First-principles data

When tetragonal AgZr₃ intermetallic [I4/mmm] (cell parameters taken from MgZr₃) is calculated with HSE06, the calculated band-gap energy is 0.0 eV.
When monoclinic Ge1 Se1 Te1 Tl2 [P2₁/m] is calculated with r2SCAN, the lowest ω_opt(Γ) (< 0 if imaginary) is 21.20 cm^-1.
When hexagonal gadolinium sesquioxide [P-3m1] ([1-100]–[0001] shear strain: +1.12%) is calculated with MACE-MPA-0 (machine-learned potential) (remark: without LO-TO splitting), the highest optical phonon frequency at Γ is 453 cm^-1. Measurements on unstrained Gd2O3 (Ia-3) find a highest zone-centre phonon of 569 cm⁻¹ (powder, Raman).
We ran mBEEF on delafossite RhPdO₂ and found that its average DOS within approximately ±0.4 eV of the Fermi level is 0.158 states/eV per atom.
We ran r2SCAN+SOC on tetragonal Sc₃HfZn₄ intermetallic [P4/mmm] and found that its formation energy is -0.4 eV atom⁻¹.
We ran SevenNet-0 (machine-learned potential) on cubic Ba₂AlNbO₆ (barium aluminum niobate) [Fm-3m] and found that its formation energy is -2.9 eV atom⁻¹.
We ran r2SCAN on orthorhombic Cd2 S1 Se2 Sn2 Te1 [Pmm2] and found that its formation energy is -0.5 eV atom⁻¹.
We ran rSCAN on hexagonal BaSi₂ (barium silicide) [P6/mmm] ((11-20) biaxial strain, ε = -2%) and found that its average DOS within approximately ±0.2 eV of the Fermi level is 0.564 states/eV per atom and its mean carrier speed at the Fermi energy is 5.817 10⁵ m/s.
When Ga2SnTe [I-42d] is calculated with TM, the directionally averaged hole effective mass (harmonic mean) is 0.082 m_0.
We ran PET-OMat-S (machine-learned potential) on tetragonal beryllium cadmium tin phosphide (BeCdSn₂P₄) [I-4] and found that its G_Hill is 37.47 GPa, its Young's modulus (Voigt–Reuss–Hill average) is 94.17 GPa, its single-crystal elastic constant C11 is 96.88 GPa, its single-crystal elastic constant C12 is 47.31 GPa, its single-crystal elastic constant C13 is 47.71 GPa and its single-crystal elastic constant C33 is 101.3 GPa.
When fergusonite lanthanum orthoniobate is calculated with PET-OMat-S+D3(BJ) (machine-learned potential), the volume per atom is 14 Å³/atom. Experimentally, LaNbO4 (C2/c) has a volume of 13.85 Å³/atom (diffraction).
We ran r2SCAN on YGaAl3N5 [Imm2] (+1% biaxial strain in the (100) plane) and found that its distance from yttrium to the furthest atom in its first coordination sphere is 2.216 angstrom and its perpendicular strain ε_⊥ along the (100) normal is -0.534 %.
We ran rVV10 on HfMoS3Te [P3m1] (at 0.5 GPa) and found that its average DOS within approximately ±0.2 eV of the Fermi level is 0.657 states/eV per atom.
We ran r2SCAN+D3(BJ) on tetragonal silver mercury indium selenide (AgHg₂InSe₄) [I-42m] ((001) biaxial strain, ε = -1%) and found that its calculated band-gap energy is 0.0 eV.
We ran r2SCAN on trigonal In4 N1 Sb3 [P3m1] (remark: without LO-TO splitting) and found that its highest optical phonon frequency at Γ is 501 cm^-1.
We ran LDA on rhombohedral bismuth iron oxide ((10-10) biaxial strain, ε = -1%) and found that its magnetic moment is 0.0 μB per atom. In the lab, BiFeO3 (perovskite) shows a saturation moment per atom of 0.01 μB (in a saturating field, 5 K, weak ferromagnetism of canted antiferromagnet, epitaxial film, SQUID magnetometry).
When RuB [P-6m2] is calculated with PBEsol, the volume per atom is 10 Å³/atom.
When trigonal Hg1 S2 Te1 Zn2 [P3m1] is calculated with r2SCAN (remark: without LO-TO splitting), the highest optical phonon frequency at Γ is 317 cm^-1.
We ran PET-OMat-S (machine-learned potential) on 9R-barium ruthenium trioxide [R-3m] and found that its volume per atom is 14 Å³/atom. Experimentally, it has a volume of 13.78 Å³/atom (diffraction).
We ran LDA on orthorhombic mercury zinc telluride (Hg₃ZnTe₄) [Amm2] (pressurized to 2 GPa) (remark: without LO-TO splitting) and found that its highest optical phonon frequency at Γ is 184 cm^-1.
We ran r2SCAN on rhombohedral Al1 In1 P1 Sb1 [R3m] (remark: without LO-TO splitting) and found that its highest optical phonon frequency at Γ is 426 cm^-1.
We ran PBEsol on orthorhombic La₂Pt₂Zn intermetallic [Immm] and found that its calculated band-gap energy is 0.0 eV.
When YHSeS [Pm] is calculated with vdW-DF3-opt1, the bulk modulus is 29 GPa.
When tetragonal zirconium tantalum niobium nitride (ZrTaNb₂N₄) [P4mm] is calculated with PBEsol, the volume per atom is 11 Å³/atom.
We ran PBEsol on tetragonal SrAl₂S₄ (strontium thioaluminate) [I422] ((110) biaxial strain, ε = -0.8%) and found that its calculated smallest direct gap is 3.758 eV.
We ran LDA on monoclinic Ge4 N8 Si1 Sn1 [Pm] and found that its formation energy is -0.5 eV atom⁻¹.
When trigonal H6 K1 Li1 Rb1 Rh1 [P3m1] is calculated with rev-vdW-DF2, the formation energy is -0.4 eV atom⁻¹.
When tetragonal rubidium indium sulfide (RbInS₂) [I4/mcm] is calculated with PBEsol, the Debye temperature from elastic constants is 207.3 K.
We ran r2SCAN+D3(BJ) on rhombohedral Se1 Te2 [R3m] ((0001) biaxial strain, ε = -1%) and found that its unit-cell parameter a is 4.023 angstrom, its c is 19.55 angstrom, its density is 6.075 g/cm³, its mean nearest-neighbour (NN) spacing is 2.887 angstrom, its minimum distance from Te to its nearest neighbors is 2.834 angstrom and its distance from tellurium to the furthest atom in its first coordination sphere is 2.995 angstrom.
When tetragonal calcium lanthanum iron carbide (Ca₃LaFe₄C₄) [I4mm] ((100) biaxial strain, ε = -1.5%) is calculated with PBEsol, the lowest ω_opt(Γ) (< 0 if imaginary) is 92.89 cm^-1.
We ran r2SCAN on MgInGaTe4 [I-4] and found that its bulk modulus is 27 GPa.
When ScGe2InSeS4 [Cm] is calculated with optB86b-vdW (remark: doubtful: it includes the strain energy of another functional's geometry), the formation energy is -0.8 eV atom⁻¹.